DFT results

r2SCAN gives BaZnIn (C2/m, monoclinic) an average DOS within approximately ±0.2 eV of the Fermi level of 0.714 states/eV per atom. optB86b-vdW gives the (0 1 0) face of Be$_{2}$ZnSe$_{3}$ (Cc, monoclinic) (11.3 Å film) an ionization potential (IP) of 5.90 eV. PBEsol gives Ti incorporated on the vanadium sublattice (5-fold site) in V$_{4}$N$_{3}$ (I4/mmm, tetragonal) (1 in 20) a substitutional energy of -1.19 eV. r2SCAN predicts that Ru incorporated on the Cu sublattice in stannite copper cadmium germanium selenide (6.25% Ru) has a cell spin magnetic moment of 3 μB and a largest on-site spin moment of 1.901 μB. TM gives a neutral Cd-on-Zn antisite (site 1 of 2) in MgCd3Zn2O6 (Cm) (24-atom cell, from the pure elements) (remark: doubtful: it includes the strain energy of another functional's geometry) a formation enthalpy of 1.17 eV. r2SCAN+rVV10 predicts that BaPtNiAl5 (Imm2) (remark: doubtful: it includes the strain energy of another functional's geometry) has a formation energy per atom of -0.66 eV/atom. r2SCAN+D3(BJ) gives As incorporated on the Te sublattice in HfVS$_{2}$Te$_{2}$ (P2/m, monoclinic) (1 in 8) an average DOS within approximately ±0.4 eV of the Fermi level of 0.461 states/eV per atom, a spin polarisation in the vicinity of the Fermi level of 54.90 %, a cell spin magnetic moment of 4.82 μB and a largest on-site spin moment of 1.488 μB. r2SCAN gives a film, in (110) orientation, of MgMnAu$_{2}$ (about 9 Å thick, with Zn for the outermost Mg) a largest on-site spin moment of 4.511 μB. rMS-RPBEl predicts that the (11-20) surface of NaCrSe2 (R3m) (9.3 Å film) has a CBM depth below vacuum of 3.93 eV. r2SCAN+SOC gives HfTi$_{2}$V$_{2}$N$_{5}$ (I4/mmm, tetragonal) (remark: doubtful: it includes the strain energy of another functional's geometry) a formation energy per atom of -1.59 eV/atom. HSE06 predicts that a neutral Ge monovacancy in LaMnGe (P4/nmm, tetragonal) (24-atom cell) has a cell spin magnetic moment of 28.59 μB and a largest on-site spin moment of 3.982 μB. HISS gives a neutral Si self-interstitial in Ge$_{10}$SiC (Cm, monoclinic) (36-atom cell) an average DOS within approximately ±0.4 eV of the Fermi level of 0.011 states/eV per atom. HSE06 gives a neutral In monovacancy (site 1 of 5) in In$_{5}$GaPSb$_{5}$ (Cm, monoclinic) (36-atom cell) a computed HOMO-LUMO gap of 0.000 eV. HSE06 predicts that ZrNbTe$_{4}$ (P$\bar{3}$m1, trigonal) has an average DOS within approximately ±0.4 eV of the Fermi level of 0.403 states/eV per atom. PBEsol gives Li$_{14}$Mn$_{2}$O$_{9}$ (P$\bar{3}$, trigonal) an average volume per atom of 9.2 Å³ per atom. r2SCAN gives the (1 1 0) face of Ba$_{8}$Pt$_{3}$Pd$_{2}$ (C2/m, monoclinic) (15.3 Å film) a mean distance to the closest neighbouring atom of 3.077 Å, an extent of the slab's atomic coordinates along the surface normal of 13.55 Å and a minimum interatomic distance of 2.989 Å. r2SCAN+rVV10 gives an atomically thin sheet of Zr$_{2}$Sn$_{2}$S$_{7}$Se (Pm, monoclinic) (1 layer) a directionally averaged hole effective mass (harmonic mean) of 0.401 m0. PET-MAD-S 1.6 (machine-learned potential) predicts that FeB-type zirconium monogermanide has an average volume per atom of 18.9 Å³ per atom. PBEsol gives the (0 1 0) face of TaNbMnB$_{4}$ (Imm2, orthorhombic) (8.0 Å film) a mean distance to the closest neighbouring atom of 1.983 Å, an extent of the slab's atomic coordinates along the surface normal of 6.448 Å and a minimum interatomic distance of 1.747 Å. r2SCAN gives Pt incorporated on the Pd sublattice in SrPdAuGa$_{2}$ (Cmme, orthorhombic) (1 in 6) an average DOS within approximately ±0.4 eV of the Fermi level of 0.463 states/eV per atom. GAM predicts that the (001) surface of Rb2VSe5 (C2) (14.8 Å film) (remark: not the ground state) has a magnetic moment of 0.01 μB per atom. PBEsol predicts that the (0 1 0) face of Cd$_{5}$S$_{2}$Se$_{2}$Te (Cm, monoclinic) (4.3 Å film) has an ionization potential (IP) of 5.74 eV. HSE06 gives As incorporated on the N sublattice in Zn$_{3}$WN$_{4}$ (I$\bar{4}$2m, tetragonal) (1 in 16) a computed largest energy gap near the Fermi level of 1.999 eV and a computed HOMO-LUMO gap of 1.999 eV. Measurements on undoped Zn3WN4 (Pmn21) find a band gap of 4.0 eV (powder, diffuse reflectance). r2SCAN predicts that the (100) surface of AuAg8 (I4/mmm) (17.2 Å film) has a work function Φ of 4.15 eV.